## YIn3As2Br6 [Fmmm]
DFT (PBEsol) results
average volume per atom: 29.6 Å^3/atom

## arsenic triselenide (As2Se3) [P2_1/c], free-standing 2D crystal, 3 layers
PBE+D3(BJ) results
valence band maximum below the vacuum level: 5.03 eV

## Sr2RuNbO6 [I4/m]
RPBE results
electronic density of states near the Fermi level (within about 0.2 eV): 0.320 states/eV per atom
spin polarization near the Fermi level: -83.91 %
max. atomic spin moment m_s: 0.747 μ_B

## (10-10) wurtzite cadmium selenide surface, 14.9 Å film
DFT (PBE) results
electron affinity χ: 4.58 eV
expt.: CdSe (wurtzite, P63mc): electron affinity = 4.95 eV (300 K)

## yttrium niobate (YNbO4) [P2/c], (001) slab, 7.9 Å film
r2SCAN meta-GGA results
calculated energy gap: 4.02 eV
expt.: YNbO4 (C2/c): optical gap = 4.4 eV (at an unstated temperature, from Tauc plots of transmittance, on a single crystal)

## MnCoB [Fmmm]
DFT (PBE) results
electronic density of states near the Fermi level (within about 0.4 eV): 0.910 states/eV per atom
spin polarization near the Fermi level: 2.08 %
max. atomic spin moment m_s: 1.157 μ_B

## HgZnSeTe [R3m]
PET-OMAD-S (machine-learned potential) results
lowest q = 0 optical phonon frequency ν_opt (minus sign if imaginary): 27.66 1/cm

## BVS4 [I-4]
PET-MAD-S 1.6+D3(BJ) (machine-learned potential) results
average volume per atom: 20.1 Å^3/atom

## CdAg [P4/mmm]
DFT (PBE) results
calculated energy gap: 0.00 eV
expt.: CdAg (Pm-3m): band gap = 0 eV (metallic, no gap)

## MgCd2HgSe4 [Cm], (010) surface, 6.4 Å film
DFT (PBEsol) results
average nearest-neighbour interatomic distance: 2.571 Å
film thickness measured between the outermost atomic centers: 4.744 Å
minimum distance between any two atoms: 2.513 Å

## HfZrSi2O8 [I-4m2], neutral Si vacancy (V_Si) (site 1 of 2), 36-atom cell, from the pure elements
DFT (PBEsol) results
defect formation energy: 15.32 eV

## Mn2FeSn [Ama2]
DFT (PBEsol) results
cell parameter a: 4.225 Å
cell length b: 9.309 Å
c: 5.371 Å
density ρ: 8.943 g/cc
average nearest-neighbour interatomic distance: 2.483 Å
minimum distance between any two atoms: 2.410 Å

## NbMo, film, in (100) orientation,, about 8 Å thick, with Re for the outermost Mo
DFT (PBE) results
calculated energy gap: 0.00 eV

## (11-20) Nb2CN surface [R-3m], 9.4 Å film
DFT (PBE) results
electronic density of states near the Fermi level (within about 0.2 eV): 0.475 states/eV per atom

## Ti4C3N [Pm-3m], substitutional vanadium impurity at the Ti site (next to 4 C and 2 N), 1 in 16
DFT (PBEsol) results
substitutional energy: 1.13 eV

## boron nitride (BN) [Fmm2]
PBE0@PBE results
calculated E_g^dir: 6.631 eV
expt.: BN (hexagonal (h-BN), P63/mmc): smallest direct gap = 6.4 eV (film, 300 K, photocurrent spectroscopy)